{"compound": "trigonal La6TiNbBi10", "space_group": "P-31m, No. 162", "system": "-0.5% isotropic strain within the (0001) plane", "method": "DFT-r2SCAN", "density of states within about 0.4 eV of the Fermi level [states/eV per atom]": 0.496}
{"compound": "orthorhombic Hf2VTiO8", "space_group": "C222, No. 21", "method": "DFT-PBEsol", "volume [Å³/atom]": 12.4}
{"compound": "tetragonal Mo2Rh3", "space_group": "I4/mmm, No. 139", "method": "PET-OMat-S (machine-learned potential)", "elastic constant C11 [GPa]": 188.3, "elastic constant C12 [GPa]": 367.6, "elastic constant C13 [GPa]": 163.0, "elastic constant C33 [GPa]": 366.2, "elastic constant C44 [GPa]": 71.32}
{"compound": "trigonal ScAgP2Se6", "space_group": "P-31c, No. 163", "method": "r2SCAN+D3(BJ)", "volume [Å³/atom]": 24.2}
{"compound": "tetragonal Cs2MoF5", "space_group": "P4/mmm, No. 123", "method": "DFT-r2SCAN", "energy of formation [eV/atom]": -2.89}
{"compound": "tetragonal Ta8Ru3Zn", "space_group": "P4/mmm, No. 123", "system": "P = 8 GPa", "method": "DFT-r2SCAN", "change in volume [%]": -3.208}
{"compound": "tetragonal MgNa2SnS4", "space_group": "I-4, No. 82", "method": "DFT-PBEsol", "elastic constant C13 [GPa]": 26.29, "elastic constant C33 [GPa]": 20.22, "elastic constant C44 [GPa]": 14.81, "Poisson's ratio (Hill average)": 0.363, "longitudinal speed of sound in a polycrystal [km/s]": 3.662, "transverse speed of sound in a polycrystal [km/s]": 1.697}
{"compound": "monoclinic Cs2HgSe2", "space_group": "C2/m, No. 12", "system": "using the Cs2HgPo2 cell parameters", "experimental value": "unstrained Cs2HgSe2 (Pbam): band gap 2.9 eV (powder, diffuse reflectance)", "method": "DFT-HSE06", "remark": "doubtful: a control may not isolate what it is meant to, or may not be quite as described", "calculated band gap [eV]": 2.76}